First-principles data

PBE+D3 run on Ga2CO (P3m1), (11-20) surface, 6.6 Å film finished: electron affinity = 5.12 eV
HSE06@PBE run on SiGe(112̄0) surface (R3̄m), d_slab = 7.9 Å, hydrogen termination finished: electron affinity = 3.11 eV
rVV10 run on Al₂GaInN₄(100) surface (I4̄), 11.5 Å thick film finished: electron affinity = 4.62 eV
HSE03 run on InB₃P₂Sb₂(112̄0) surface (R3m), 3.7 Å thick film finished: electron affinity = 3.84 eV
r2SCAN meta-GGA run on orthorhombic germanium monoselenide, isolated sheet, 2-layer-thick film finished: electron affinity = 3.49 eV; vs observed: GeSe (Pnma): electron affinity 4.27 eV (ionisation energy less the band gap)
GGA-PBE run on Li₄PCl(112̄0) surface (R3̄m), 8.4 Å thick film finished: electron affinity = 2.56 eV
GGA-PBEsol run on GaInS₂, neutral V_S (next to 3 In) in a sheet, calculated in a cell of 36 atoms (remark: doubtful) finished: electron affinity = 4.62 eV
PBE0@PBE run on BiSbI₆ (P312), isolated sheet, 2-layer-thick film finished: electron affinity = 3.48 eV